Mg<sub>3</sub>La<sub>3</sub>IrPd<sub>2</sub> (P-62m)
functional: N12
DOS near E<sub>F</sub> (about ±0.2 eV): 0.768 states/eV per atom

MgZrSi<sub>2</sub>O<sub>7</sub> (C2)
functional: hybrid DFT (HSE06)
crystal density: 3.732 g/cm3
mean nearest-neighbor separation: 1.703 angstrom
a: 6.502 angstrom
length of lattice vector b: 8.460 angstrom
unit cell dimension c: 4.718 angstrom
∠(a, c) of the conventional cell: 103.4 degrees

MgHg<sub>4</sub>STe<sub>4</sub> (I-4m2)
functional: DFT (r2SCAN)
mean atomic volume: 33 Å^3/atom

VTi<sub>2</sub> (Fd-3m)
functional: DFT-PBEsol
crystal density: 5.160 g/cm3
mean nearest-neighbor separation: 2.702 angstrom
a: 7.228 angstrom
mean distance between the titanium site and the 6 closest atoms: 2.555 angstrom

InSb<sub>3</sub>S<sub>2</sub>Te<sub>4</sub> (Pm)
functional: r2SCAN+D3(BJ)
remark: doubtful
average electron effective mass: 0.37 m₀

AgHf2N3 (P-3m1), on the lattice of NaHf2N3
functional: DD-PBE0
calculated minimum direct band gap: 2.738 eV

TiNb<sub>3</sub>C<sub>3</sub> (R3m)
functional: PET-MAD-S 1.6 (machine-learned potential)
G<sub>Hill</sub>: 55.91 GPa
E<sub>VRH</sub>: 153.8 GPa
second-order elastic constant C<sub>11</sub>: 385.4 GPa
second-order elastic constant C<sub>12</sub>: 131.6 GPa
second-order elastic constant C<sub>13</sub>: 109.2 GPa
second-order elastic constant C<sub>33</sub>: 375.6 GPa

Zr<sub>3</sub>Co<sub>2</sub>Cu<sub>3</sub> (P-62m)
functional: DFT (r2SCAN)
a: 6.661 angstrom
unit cell dimension c: 3.248 angstrom
crystal density: 7.746 g/cm3
mean nearest-neighbor separation: 2.585 angstrom
shortest Co–neighbor distance in the first coordination shell: 2.585 angstrom
maximum distance from Co to its first-shell neighbors: 2.660 angstrom

C6H11AuCl2S3 (P212121), +1% uniaxial strain along [001]
functional: DD-RSH-CAM
calculated band-gap energy: 6.3 eV

Ba<sub>2</sub>TiNbO<sub>6</sub> (P4/mmm), +2.25% [100]/[001] shear strain
functional: DFT-PBEsol
DOS near E<sub>F</sub> (about ±0.2 eV): 0.205 states/eV per atom
energy relative to the unstrained structure: 2.107 meV per atom
shear component of the stress tensor: 2.298 GPa

HgPb2SnTe4 (P2/m)
functional: MS-B86bl
calculated band-gap energy: 0.0 eV

Ba<sub>2</sub>SiO<sub>2</sub>S<sub>2</sub> (P2<sub>1</sub>/m)
functional: DFT-PBEsol
hole effective mass (harmonic mean over directions): 1.203 m₀

γ-GeTe (Pnma)
functional: rev-vdW-DF2
mean atomic volume: 27 Å^3/atom
experimental value: GeTe (Fm-3m): volume 26.81 Å³/atom (diffraction)

NdMgPO (R-3m), +0.8% biaxial strain in the (11-20) plane
functional: PET-OMat-S (machine-learned potential)
energy relative to the unstrained structure: 1.085 meV per atom
direction-averaged in-plane stress σ<sub>ip</sub> (positive for tension): 1.115 GPa

Pu<sub>2</sub>O<sub>2</sub>S (P-3m1), uniaxially strained by +2.4% along [0001]
functional: DFT-PBEsol
largest on-site spin moment: 4.201 Bohr magnetons
energy relative to the unstrained structure: 4.249 meV per atom
uniaxial normal stress (compression negative): 3.443 GPa

In<sub>3</sub>AlN<sub>2</sub>As<sub>2</sub> (Pm)
functional: hybrid DFT (HSE06)
calculated band-gap energy: 0.0 eV

C7H5N3S6 (P-1)
functional: DFT (r2SCAN)
remark: doubtful
mean electronic dielectric constant ε<sub>∞</sub>: 4.880
long-wavelength index of refraction (isotropic average): 2.209

Ca<sub>2</sub>Pt<sub>2</sub>GaSn<sub>3</sub> (Cm), under 0.5 GPa
functional: DFT (r2SCAN)
a: 10.78 angstrom
length of lattice vector b: 4.384 angstrom
unit cell dimension c: 7.352 angstrom
crystal density: 8.564 g/cm3
mean nearest-neighbor separation: 2.779 angstrom

CN2OTe2 (P212121)
functional: rev-vdW-DF2
crystal density: 4.395 g/cm3
mean nearest-neighbor separation: 1.676 angstrom
a: 4.335 angstrom
length of lattice vector b: 9.995 angstrom
mean distance between the tellurium site and the 2 closest atoms: 1.974 angstrom

TaMoNiAl (F-43m)
functional: DFT (r2SCAN)
a: 6.171 angstrom
crystal density: 10.25 g/cm3
mean nearest-neighbor separation: 2.672 angstrom
shortest Mo–neighbor distance in the first coordination shell: 2.672 angstrom
maximum distance from Mo to its first-shell neighbors: 2.672 angstrom

PbZn<sub>7</sub>S<sub>7</sub>Se (P3m1)
functional: DFT-PBEsol
average electron effective mass: 0.93 m₀

Fe<sub>5</sub>Pt<sub>6</sub>Mn (Cmmm)
functional: PET-OMat-S (machine-learned potential)
bulk modulus B<sub>0</sub>: 173 GPa

AgAlSe<sub>2</sub> (Ibam)
functional: DFT-PBEsol
ΔE<sub>f</sub>: -0.5 eV atom⁻¹

AuTl (Pnma)
functional: DFT-PBEsol
remark: without LO-TO splitting
top zone-centre optical mode: 114 cm^-1

MoAg (Pmma)
functional: PBEsol+DMFT
calculated band-gap energy: 0.0 eV

AgCd<sub>2</sub>SbSe<sub>4</sub> (Cm)
functional: hybrid DFT (HSE06)
calculated band-gap energy: 1.5 eV

Na<sub>2</sub>Au<sub>2</sub>SeS<sub>5</sub> (C2)
functional: hybrid DFT (HSE06)
calculated minimum direct band gap: 2.689 eV

MgIn<sub>2</sub>SiN<sub>4</sub> (I-42m)
functional: DFT (LDA)
calculated band-gap energy: 1.3 eV

SnPtS<sub>3</sub>Te (P3m1)
functional: r2SCAN+rVV10
ΔE<sub>f</sub>: -0.3 eV atom⁻¹

Cs<sub>3</sub>PSeS<sub>2</sub> (Cm), Cm-ordered, unlike-pair fraction 33%
functional: vdW-DF3-opt1
remark: doubtful: it includes the strain energy of another functional's geometry
ΔE<sub>f</sub>: -1.1 eV atom⁻¹

Rb2TaNbO6 (Imm2)
functional: DFT (r2SCAN)
mean atomic volume: 14 Å^3/atom

3R-CuCNS, uniaxially strained by +1.6% along [11-20]
functional: hybrid DFT (HSE06)
mean atomic volume: 18 Å^3/atom
experimental value: unstrained CuCNS (Pbca): volume 16.53 Å³/atom (diffraction)